Compound	Symmetry	System	experiment	Method	Remark	Result
zinc germanate	I-42d	-	Zn2GeO4 (R-3): bulk modulus 117.8 GPa (powder, 295 K, synchrotron X-ray diffraction in a diamond anvil cell)	rigid-ion Morse (force field)	-	B<sub>0</sub> 130 GPa
TaMn<sub>2</sub>CoO<sub>6</sub>	P1	-	-	TM	-	maximum local spin moment 4.158 Bohr magnetons
Al<sub>3</sub>Nb<sub>4</sub>	P6/mmm	-	-	DFT (LDA)	doubtful: it includes the strain energy of another functional's geometry	E<sub>f</sub> -0.27 eV per atom
epsilon-Ag3Sn	Pmmn	-	formation enthalpy -18.76 kJ/mol (298.15 K, solid-state EMF at 327-427 K)	DFT-r2SCAN	-	E<sub>f</sub> 0.01 eV per atom
TiAu4	I4/m	+2% biaxial strain in the (001) plane	-	DFT-r2SCAN	-	strain component in the direction normal to (001) -3.163 %
Cu<sub>6</sub>Co<sub>3</sub>TiZr<sub>2</sub>	Cmmm	-	-	DFT-r2SCAN	-	theoretical density 8.427 g/cm^3; average nearest-neighbor distance 2.472 angstrom; length of lattice vector a 8.211 angstrom; b-axis lattice constant 15.03 angstrom; lattice constant c 5.034 angstrom
Sc<sub>3</sub>Y<sub>3</sub>AsS<sub>5</sub>	Cm	-	-	WC	-	density of states N(E) averaged over approximately E<sub>F</sub> ± 0.4 eV 0.471 states/eV per atom
HfTiO4	P-4m2	on the lattice of HfSnO4	-	PBE0	-	calculated direct gap E<sub>g</sub>,dir 4.536 eV